DFT results

With DFT-PBEsol, we obtain for hexagonal Cu6ZnGa (space group P-6m2, no. 187) a formation energy of -0.10 eV/atom.
Calculations on rhombohedral SrPbTe2 (space group R-3m, no. 166) with RPA@r2SCAN yield a formation energy of -1.20 eV/atom.
With mBEEF, we obtain for SrAg5 (space group F-43m) a formation energy of -0.19 eV/atom.
Calculations on hexagonal MoSiC2 (space group P63mc, no. 186) with SCAN yield a formation energy of 0.27 eV/atom.
With optB86b-vdW, we obtain for Cd3HgS2Se2 (space group R3m) (remark: doubtful: it includes the strain energy of another functional's geometry) a formation energy of -0.49 eV/atom.
With MACE-MPA-0 (machine-learned potential), we obtain for rhombohedral NaAlSnPbO6 (space group R3, no. 146) a formation energy of -1.89 eV/atom.
Calculations on Ba2LuAsO6 (space group Fm-3m) with DFT-PBEsol yield a formation energy of -2.69 eV/atom.
Calculations on ThCr2Si2-type SrCo2Si2 (space group I4/mmm) with DFT (r2SCAN) yield a formation energy of -0.47 eV/atom.
Calculations on monoclinic Na2AcLuTe4 (space group P2/m, no. 10) with DFT (r2SCAN) yield a formation energy of -1.56 eV/atom.
With r2SCAN+rVV10, we obtain for hexagonal dinickel germanide (space group P63/mmc, no. 194) a formation energy of -0.25 eV/atom. Experimentally, Ni2Ge (Pnma) has a formation enthalpy of -110.1 kJ/mol.
Calculations on orthorhombic In4SOTe4 (space group Imm2, no. 44) with DFT (r2SCAN) yield a formation energy of -0.54 eV/atom.
Calculations on Al4GaSb4As (space group Imm2) with DFT (r2SCAN) yield a formation energy of -0.31 eV/atom.
Calculations on Sc3CoAl3Ga2 (space group P-62m) with MACE-MPA-0 (machine-learned potential) yield a formation energy of -0.64 eV/atom.
With optB88-vdW, we obtain for LaPdZnGe2 (space group I-4m2) a formation energy of -0.66 eV/atom.
With DFT-PBEsol, we obtain for cubic Sr4O3 (space group P-43m, no. 215) a formation energy of -2.22 eV/atom.
With DFT (LDA), we obtain for CdSn2Se3 (space group P-3m1) (remark: doubtful: it includes the strain energy of another functional's geometry) a formation energy of -0.41 eV/atom.
With rVV10, we obtain for rhombohedral PbSc2S4 (space group R-3m, no. 166) a formation energy of -1.60 eV/atom.
Calculations on VTaGe4 (space group C2/m) with DFT (r2SCAN) yield a formation energy of -0.10 eV/atom.
With DFT (r2SCAN), we obtain for Li2AgSO4F (space group P-42m) a formation energy of -1.75 eV/atom.
With DFT (r2SCAN), we obtain for orthorhombic MgCdZn2Se4 (space group Pmm2, no. 25) a formation energy of -0.97 eV/atom.
With DFT (LDA), we obtain for Mn2AlPb (space group I4mm) a formation energy of 0.13 eV/atom.
Calculations on cubic Ni7Cu (space group Fm-3m, no. 225) with MACE-MPA-0 (machine-learned potential) yield a formation energy of 0.02 eV/atom.
Calculations on triclinic MgGa2Se3Te (space group P1, no. 1) with PBEsol+D3(BJ) (remark: doubtful: it includes the strain energy of another functional's geometry) yield a formation energy of -0.62 eV/atom.
With DFT-PBEsol, we obtain for monoclinic Zn3PI3 (space group Pm, no. 6) a formation energy of -0.56 eV/atom.
Calculations on orthorhombic zirconium germanate (space group Cmmm, no. 65) with rSCAN yield a formation energy of -2.72 eV/atom.
Calculations on BaNi2Ge2O7 (space group I4/mmm) with r2SCAN+rVV10 (remark: not the ground state) yield a formation energy of -1.82 eV/atom.
Calculations on trigonal TaWV2C4 (space group P3m1, no. 156) with DFT-PBEsol yield a formation energy of -0.18 eV/atom.
With hybrid DFT (HSE06), we obtain for Ga2Sb2TeS3Se2 (space group P1) a formation energy of -0.40 eV/atom.
Calculations on cubic Pd7Te (space group Fm-3m, no. 225) with DFT-PBEsol yield a formation energy of -0.14 eV/atom.
Calculations on hexagonal manganese(II) telluride (space group P63/mmc, no. 194) with DFT (LDA) (remark: not the ground state; doubtful: it includes the strain energy of another functional's geometry) yield a formation energy of 0.17 eV/atom. In the lab, it shows a formation enthalpy of -109 kJ/mol (at 298 K, from electromotive forces at 300–450 K).
With TPSS, we obtain for trigonal Pb3Ga3Ge2SbO14 (space group P321, no. 150) (remark: doubtful: it includes the strain energy of another functional's geometry) a formation energy of -1.63 eV/atom.
Calculations on orthorhombic Cd4Se3Te (space group Pmm2, no. 25) with DFT-PBEsol yield a formation energy of -0.51 eV/atom.